r²SCAN gives CaAl2 (R-3m) a cell volume per atom of 24.8 A^3/atom. Experiment gives CaAl2 (Fd-3m) a volume of 21.49 Å³/atom (diffraction).
GGA-PBEsol gives Pb2SnTiO6 (P4/mmm) a cell volume per atom of 12.8 A^3/atom.
PET-OMat-S (machine-learned potential) predicts that Fe10MnCo (P-1) has a cell volume per atom of 11.4 A^3/atom.
HSE gives Ti3Au2In (P4/mmm) (at 4 GPa) (remark: doubtful) a cell volume per atom of 17.2 A^3/atom.
CHGNet 0.3.0 (machine-learned potential) predicts that HfFeNi6 (P4/mmm) (+1% [001] uniaxial strain) has a cell volume per atom of 11.9 A^3/atom.
GGA-PBEsol gives Sc3Cu3SeS5 (P31m) a cell volume per atom of 18.0 A^3/atom.
r²SCAN+rVV10 gives VSn2PtS8 (P2/m) a cell volume per atom of 20.7 A^3/atom.
EAM (force field) gives AlCoAg14 (Cmmm) a cell volume per atom of 16.7 A^3/atom.